Compound	Space group	Case	experimental value	Theory	Remark	Result
orthorhombic PdNiSi2	Pmn21, no. 31	in the PdNiGe2 lattice	-	SCAN	-	calculated bandgap 0.00 eV
hexagonal KCoNiIn9	P-6m2, no. 187	biaxial ε∥ = +1.2%, (10-10) plane	-	PET-MAD-S 1.6 (machine-learned potential)	-	strain-induced change in total energy 1.818 meV per atom; mean biaxial stress (tension positive) 1.024 GPa
tetragonal ordered Hf0.5Zr0.5O2	P-4m2, no. 115	biaxial ε∥ = +1.2%, (001) plane	-	MACE-MPA-0 (machine-learned potential)	-	mean atomic volume 11.8 Å³ per atom
L10 NiFe	P4/mmm	-0.5% uniaxial strain along [100]	unstrained NiFe (P4/mmm): volume 11.49 Å³/atom (diffraction)	MACE-MPA-0 (machine-learned potential)	-	mean atomic volume 11.4 Å³ per atom
hexagonal ScN	P-6m2, no. 187	-	ScN (Fm-3m): volume 11.46 Å³/atom (diffraction)	PBEsol	-	mean atomic volume 11.4 Å³ per atom
trigonal TaNbCN	P3m1, no. 156	-3.6% (10-10) biaxial strain, out-of-plane dimension fixed	-	PET-MAD-S 1.6 (machine-learned potential)	-	frequency of the lowest Γ-point optical mode (negative values denote imaginary frequencies) 104.0 cm-1
monoclinic AlGaNAs	Cm, no. 8	-	-	r²SCAN	-	formation energy from the elements -0.42 eV atom⁻¹
tetragonal TiNbN2	I41/amd, no. 141	-	-	PBE	-	unit-cell parameter a 4.341 Å; c 8.678 Å; ρ_calc 6.856 g/cm3; avg. NN distance rNN 2.138 Å
4H-SiC	P63mc, no. 186	initialized in the P63mc phase	formation enthalpy -66.6 kJ/mol (4H)	r²SCAN	-	formation energy from the elements -0.36 eV atom⁻¹
LiSnO3	P4mm	-	-	SevenNet-0 (machine-learned potential)	without LO-TO splitting	highest optical phonon frequency at Γ 654 cm-1
rhombohedral InBAsSb	R3m, no. 160	in the GaBAsSb lattice	-	SCAN	-	electronic density of states near the Fermi level (within about 0.2 eV) 0.306 states/eV per atom; Fermi-surface average of vF 10.20 10⁵ m/s
hexagonal Pd2Pb	P63/mmc, no. 194	-	-	PBEsol	-	electronic density of states near the Fermi level (within about 0.4 eV) 0.702 states/eV per atom
monoclinic CdFeZnF6	Cc, no. 9	-	-	PBE+U	-	mean atomic volume 13.6 Å³ per atom
hexagonal Sc2In	P63/mmc, no. 194	-	-	PBEsol	-	mean atomic volume 22.3 Å³ per atom
CuPt-type In0.5Ga0.5As	-	+4.5% (0001) biaxial strain, out-of-plane dimension fixed	-	PBE	-	strain-induced change in total energy 38.93 meV per atom; mean biaxial stress (tension positive) 4.605 GPa
LaLuAl2O6	I-42m	+3% biaxial strain in the (001) plane	-	mBJ	doubtful	hole effective mass mh* harmonically averaged over directions 2.748 m0
hexagonal Ba5Bi3	P63/mcm, no. 193	-	-	PET-OMAD-S (machine-learned potential)	-	mean atomic volume 43.4 Å³ per atom
PdNi	Pm-3m	-	-	r²SCAN	doubtful: it includes the strain energy of another functional's geometry	formation energy from the elements 0.07 eV atom⁻¹
Ga5P2As2Sb	Cm	-1.5% biaxial strain in the (001) plane	-	MACE-MPA-0 (machine-learned potential)	-	strain-induced change in total energy 3.710 meV per atom; mean biaxial stress (tension positive) -1.707 GPa
rhombohedral Al2O3	R-3, no. 148	-	Al2O3 (corundum, R-3c): transverse speed of sound 6.4 km/s, Debye temperature 1030 K (298 K, from elastic constants, from room-temperature elastic moduli); Al2O3 (phase not stated): Poisson's ratio 0.22 (ceramic, 99% Al2O3); Al2O3 (α, R-3c): longitudinal speed of sound 11.2 km/s	r2SCAN+rVV10	-	second-order elastic constant C33 371.7 GPa; second-order elastic constant C44 103.7 GPa; Poisson's ratio (Voigt–Reuss–Hill average) 0.227; polycrystalline P-wave velocity 10.29 km s⁻¹; isotropic aggregate VS 6.116 km s⁻¹; θD^el 974.0 K
orthorhombic AgAl	Cmmm, no. 65	pressurized to 5 GPa	AgAl (R-3m) at ambient pressure: volume 17.18 Å³/atom (diffraction)	r²SCAN	-	mean atomic volume 16.0 Å³ per atom
orthorhombic VSbO5	Amm2, no. 38	-	-	PBE	doubtful	hole effective mass mh* harmonically averaged over directions 2.602 m0
Ti2CrN3	P-3m1	+2.25% shear strain between [1-100] and [0001]	-	PET-OMat-S (machine-learned potential)	-	strain-induced change in total energy 2.069 meV per atom; stress in shear 3.198 GPa
hexagonal Ni2Ge	P63/mmc, no. 194	biaxial ε∥ = -2%, (0001) plane	-	PET-MAD-S 1.6 (machine-learned potential)	-	mean atomic volume 11.2 Å³ per atom